Formula  Space group  Case  Method  Result  experimental value
Zr4GaSnN2  #187  -  HSE  density of states within about 0.2 eV of the Fermi energy 0.374 states/eV per atom  -
TiNH  #216  at the lattice parameters of ZrNH  rev-vdW-DF2  frequency of the lowest Γ-point optical mode (negative values denote imaginary frequencies) -374.8 cm-1  -
Al5P4Sb  I-4  -4.5% biaxial strain in the (001) plane  r²SCAN  lattice strain perpendicular to the (001) planes 4.141 %  -
Ti8Mo2NiPt  I4/mmm  -  HSE  density of states within about 0.4 eV of the Fermi energy 0.983 states/eV per atom; ω_max(Γ) of the simulation cell 297.3 cm-1  -
Sc3Ru2Au  #65  -  PET-OMat-S (machine-learned potential)  frequency of the lowest Γ-point optical mode (negative values denote imaginary frequencies) 80.16 cm-1  -
Rh3Cu2In  P4/mmm  on the lattice of Rh3Zn2In  GGA-PBEsol  magnetic moment 0.2 μB/atom  -
CsS  Immm  -  r²SCAN  mean atomic volume 43 A^3/atom  volume = 43.97 Å³/atom (diffraction)
SrTiPt2Ga  I-4m2  -  rVV10  computed Eg 0.0 eV  -
Ag2InBS4  I-4  on the lattice of Ag2GaBS4  evGW0@PBEsol  computed Eg^dir 2.420 eV  -
BaZnO2  Cmcm  -  GGA-PBEsol  mean atomic volume 15 A^3/atom  BaZnO2 (P3121): volume = 17.00 Å³/atom (diffraction)
In6Al2Sb5As3  #8  -  HSE  E_f -0.3 eV/atom  -
TiNbVBi  #139  -0.5% equibiaxial strain in (100)  r²SCAN  mean atomic volume 18 A^3/atom  -
NaBeSb  #129  -  HSE  computed Eg^dir 1.038 eV; direction-averaged hole mass mh (harmonic mean) 0.238 m₀  -
ZrCo4Cu  #216  -  SevenNet-l3i5 (machine-learned potential)  Hill shear modulus 38.77 GPa; VRH-averaged elastic modulus E 107.5 GPa; single-crystal elastic constant C11 211.4 GPa; single-crystal elastic constant C12 131.8 GPa; single-crystal elastic constant C44 38.11 GPa; VRH Poisson's ratio 0.387  -
Ti4C5  #87  at the lattice parameters of Ti4O5  r²SCAN  mean NN distance 2.037 Å; average first-shell bond length around the C site 2.075 Å  -
Hg2GeSiBi4  #82  -  AM05  mean atomic volume 34 A^3/atom  -
Mg8Cu2AlZn  #89  -  HSE  E_f -0.1 eV/atom  -
GaAl3As2PSb  Pm  +1% biaxial strain in the (001) plane, other dimensions held  GGA-PBEsol  energy relative to the unstrained structure 2.407 meV per atom; average in-plane normal stress (+ tensile, − compressive) 1.594 GPa  -
wurtzite CdSe  #186  -1% equibiaxial strain in (11-20)  PBEsol+D3(BJ)  mean atomic volume 27 A^3/atom  unstrained CdSe (P63mc): volume = 28.05 Å³/atom (diffraction)
Ta6Cd3Ag  #38  -  r²SCAN  mean atomic volume 19 A^3/atom  -
NaCaLaF6  P3  -2% biaxial strain in the (0001) plane  PET-OMat-S (machine-learned potential)  energy relative to the unstrained structure 4.105 meV per atom; average in-plane normal stress (+ tensile, − compressive) -2.451 GPa  -
Na2LiWO3F3  #146  -  r²SCAN  E_f -2.7 eV/atom  -
MgTiPtCu  F-43m  on the lattice of MgTiPtPd  r²SCAN  room-temperature resistivity 44 μΩ cm  -
MgZnSi2O6  #23  -  r²SCAN  average ε∞ 2.427; direction-averaged n(0) 1.558  -